Calculated properties

We ran DFT (PBEsol) on Cl6 In2 K1 La1 [R3, rhombohedral] and found that its formation enthalpy is -1.7 eV atom⁻¹.
When chromium silicon telluride (CrSiTe3) [R-3, rhombohedral] is calculated with r2SCAN+rVV10, the magnetic moment is 0.6 μB per atom. Experimentally, it has a saturation moment per atom of 0.6 μB (layered van der Waals honeycomb, single crystal, 2 K, isothermal magnetization).
We ran SevenNet-l3i5 (machine-learned potential) on Ga2 Pb1 Pt1 Sr1 [I4mm, tetragonal] (under an applied pressure of 10 GPa) (remark: doubtful: it relaxed to a cell whose proportions differ from the given one's by over 8%) and found that its volume is 21 Å^3/atom.
We ran DFT (PBEsol) on Mg1 Se6 Zn5 [R32, rhombohedral] and found that its electron band mass is 0.11 m_0.
When Co1 Hf2 Mn3 [R-3m, rhombohedral] is calculated with DFT-LDA, the magnetic moment is 0.1 μB per atom.
When TiNi2Ga [P4/mmm] is calculated with hybrid DFT (HSE06), the C13 is 119.7 GPa, the C33 is 233.8 GPa, the C44 is 65.38 GPa, the Poisson's ratio (Hill) is 0.329, the polycrystalline longitudinal elastic wave velocity vl is 5.680 km s⁻¹ and the aggregate shear-wave velocity VS is 2.865 km s⁻¹.
When Ca3 Po4 Sr1 [Pm-3m, cubic] is calculated with vdW-DF-C09 (remark: without LO-TO splitting), the highest Γ-point phonon frequency is 150 cm-1.
When B2S2O9 [C2] (+0.5% biaxial strain in the (001) plane) is calculated with HSE06+D3, the volume is 11 Å^3/atom.